Computed values

Crystal; Space group; System; Theory; Result; expt.
CdSb-type ZnAs; -; at 300 kelvin; r2SCAN meta-GGA; "upper cut-off frequency enclosing 50% of the integrated spectral thermal conductivity κ(ω) for 100 nm grains 46 cm⁻¹; upper cut-off frequency enclosing 90% of the integrated spectral thermal conductivity κ(ω) for 100 nm grains 123 cm⁻¹"; -
orthorhombic YBO3; Cmcm; -; r2SCAN meta-GGA; volume 10.9 Å³/atom; volume = 10.89 Å³/atom (diffraction)